DFT results

MnGa4 (Im-3m) was studied in optB88-vdW, where its unit-cell parameter a equals 5.607 Å. As measured, MnGa4 (Im-3m) has a = 5.596 Å (cubic PtHg4 type, 300 K, powder X-ray diffraction).